[HSE12s] AlB2-type LuB2 (P6/mmm): density of states within about 0.4 eV of the Fermi energy = 0.224 states/eV per atom, arithmetic mean of the Voigt and Reuss shear moduli = 188.7 GPa, E_Hill = 421.9 GPa, c11 = 454.7 GPa, c12 = 50.60 GPa, c13 = 67.75 GPa
[hybrid DFT (HSE06)] LaCuAuGaGe (No. 44), 3 + 3 superlattice: theoretical E_gap = 0.0 eV
[PBEsol+DMFT] Mn2Co4SiGe (No. 123), 1 + 1 superlattice: theoretical E_gap = 0.0 eV
[BEEF-vdW] TaNbB4 (No. 191), 2 + 2 superlattice: mean atomic volume = 9 Å^3/atom
[MACE-MPA-0 (machine-learned potential)] AgNiIn2 (No. 187): arithmetic mean of the Voigt and Reuss shear moduli = 7.89 GPa, E_Hill = 22.76 GPa, c11 = 67.24 GPa, c12 = 64.25 GPa, c13 = 54.66 GPa, c33 = 133.9 GPa
[DFT (r2SCAN)] δ′-Ti2N: theoretical E_gap = 0.0 eV
[DFT (LDA)] L12 Ni3Sn: theoretical E_gap = 0.0 eV; vs measured: Ni3Sn (P63/mmc): band gap 0 eV (metallic, no gap)
[MACE-MPA-0+D3(BJ) (machine-learned potential)] GeInBiSe (No. 156): mean atomic volume = 30 Å^3/atom
[DFT (r2SCAN)] Cr2Ru3Rh3Zn4 (No. 47), 2 + 2 superlattice (remark: doubtful: it includes the strain energy of another functional's geometry): formation energy from the elements = -0.1 eV atom⁻¹
[HISS] IrGe (No. 62): density of states within about 0.4 eV of the Fermi energy = 0.378 states/eV per atom
[optB86b-vdW] Ag2AlGaO4 (No. 166), 1 + 1 superlattice: effective mass of electrons = 0.40 mₑ
[DFT (r2SCAN)] NiHgGa (No. 131): mean atomic volume = 17 Å^3/atom
[DFT (LDA)] Pt4CoNi (P4/mmm), 1 + 1 superlattice (remark: doubtful): magnetocrystalline anisotropy energy (positive for an easy axis) = 0.072 meV/atom, E_MCA/V (easy axis positive) = 0.867 MJ/m³
[DFT-PBEsol] CaCoAuGe2 (No. 119): mean atomic volume = 18 Å^3/atom
[DFT (r2SCAN)] LiCuGeSe3 (P1), 1 + 1 superlattice: effective mass of electrons = 0.10 mₑ
[DFT (r2SCAN)] InBr (No. 225): hole conductivity effective mass (directional harmonic mean) = 0.244 mₑ
[hybrid DFT (HSE06)] GdLuTi4Ir4 (No. 123), 1 + 1 superlattice: density of states within about 0.4 eV of the Fermi energy = 0.576 states/eV per atom, spin polarization around the Fermi energy = 2.18 %, maximum site-projected spin moment = 7.370 Bohr magnetons
[DFT (r2SCAN)] YLu (No. 187), 3 + 3 superlattice: mean atomic volume = 31 Å^3/atom
[hybrid DFT (HSE06)] Sr4BiSbBr2 (No. 10), 1 + 1 superlattice: mean bond length at the Sb site for 6-fold coordination = 3.250 Å, mean bond length at the Bi site for 6-fold coordination = 3.274 Å
[DFT (LDA)] GaTeSiAs, two-dimensional (2D) nanosheet (remark: doubtful): E_vac − E_VBM = 5.4 eV
[PBEsol+D3(BJ)] AlSb (No. 136): mean atomic volume = 30 Å^3/atom; vs measured: AlSb (F-43m): volume 28.86 Å³/atom (diffraction)
[PBEsol+DMFT] Fe3Co3Pt2 (No. 11), 2 + 2 superlattice: theoretical E_gap = 0.0 eV
[DFT (LDA)] Zn2C3 (No. 12): effective mass of electrons = 0.85 mₑ
[DFT (r2SCAN)] rutile WO2 (P42/mnm): mean atomic volume = 11 Å^3/atom; vs measured: WO2 (P21/c): volume 11.09 Å³/atom (diffraction)